crystal, symmetry, system, method, remark, result, experimental value
monoclinic NbAlO4, -, -2% biaxial strain parallel to (001), LDA, -, volume 11.2 Å³ per atom, -
InPdPtSc, F-43m, -, WC, -, density of states within about 0.2 eV of the Fermi level 0.480 states/eV per atom; mean Fermi velocity 6.635 10⁵ m/s, -
CoAuTe2, P6_3/mmc, -, PET-MAD-S 1.6 (machine-learned potential), -, volume 24.0 Å³ per atom, -
Sn2CdPbS4, P2/m, -, MACE-MPA-0 (machine-learned potential), without LO-TO splitting, highest zone-center phonon frequency 244 cm⁻¹, -
CaPb2Br6, R-3m, -, optB88-vdW, -, hole mass (harmonic mean over directions) 0.809 m_e; shear modulus (Hill average) 8.35 GPa; Young's modulus (Hill average) 21.76 GPa; elastic constant C11 34.30 GPa; elastic constant C12 12.09 GPa, -
Al4Se3O2, C2/m, -, PET-MAD-S 1.6 (machine-learned potential), -, bulk modulus 69 GPa, -
Sn3GeO8, P-4m2, P = 2.5 GPa, rigid-ion Morse (force field), without LO-TO splitting, highest zone-center phonon frequency 848 cm⁻¹, -
InNa3I3Cl3, P1, -, PET-OMAD-S (machine-learned potential), -, volume 30.6 Å³ per atom, -
ZnRbP, P-6m2, -, PET-OMat-S (machine-learned potential), -, lowest optical phonon at the zone centre (negative if imaginary) 70.26 cm⁻¹; mean lattice thermal conductivity at 300 K 3.807 W/(m K); lattice thermal conductivity across the c axis at 300 K 4.877 W/(m K); lattice thermal conductivity along the c axis at 300 K 1.668 W/(m K); mean lattice thermal conductivity at 300 K with a single isotope of each element 3.956 W/(m K), -
InYSc6O12, R-3, -, PBEsol, without LO-TO splitting, highest zone-center phonon frequency 645 cm⁻¹, -
BiCsSTe, R3m, -, r2SCAN+SOC, -, mean electron effective mass 0.19 electron masses, -
HfZr3In2, P-3m1, -, HSEsol, -, lowest optical phonon at the zone centre (negative if imaginary) 74.45 cm⁻¹, -
In2Al2N2PAs, Pmm2, -1% biaxial strain parallel to (100), MACE-MPA-0 (machine-learned potential), doubtful: it relaxed to a cell whose proportions differ from the given one's by over 8%, volume 17.4 Å³ per atom, -
Cu4As, I4/m, -, MACE-MPA-0 (machine-learned potential), -, formation energy 0.04 eV per atom, -
HfTeH2, R3m, -, PBEsol, -, bulk modulus 101 GPa, -
CsCl-type FeSi, -, +2% biaxial strain parallel to (001), r2SCAN, -, density 6.679 g/cm³; mean distance to the nearest neighbour 2.385 Å; shortest distance from Si to its first shell of neighbours 2.385 Å; longest distance from Si to its first shell of neighbours 2.385 Å; strain normal to the (001) plane -1.030 %, unstrained FeSi (P213): density 6.1 g/cm³
LuPt2Si2, I4/mmm, -, HSE06, -, volume 16.8 Å³ per atom, volume 16.67 Å³/atom (diffraction)
Ag4Zn4Ge, I4/mmm, -, MACE-MPA-0 (machine-learned potential), -, lowest optical phonon at the zone centre (negative if imaginary) 42.88 cm⁻¹, -
Ni4YGe, Cmmm, -, HSE06, -, bulk modulus 154 GPa, -
Mo2PtNi, Pmm2, -, LDA, -, density of states within about 0.2 eV of the Fermi level 0.791 states/eV per atom; mean Fermi velocity 3.430 10⁵ m/s, -
Ti4TaCo3, P4/mmm, -0.8% uniaxial strain along [110], PET-OMat-S (machine-learned potential), -, lowest optical phonon at the zone centre (negative if imaginary) 64.78 cm⁻¹, -
FeCrV2, Fm-3m, -, SevenNet-0 (machine-learned potential), without LO-TO splitting, highest zone-center phonon frequency 184 cm⁻¹, -
ZrHfS2Te2, P-3m1, +0.5% biaxial strain parallel to (0001), r2SCAN+rVV10, -, strain normal to the (0001) plane -0.241 %, -
NiF3, Pm-3m, on the lattice of TiF3, PBEsol, without LO-TO splitting, highest zone-center phonon frequency 336 cm⁻¹, -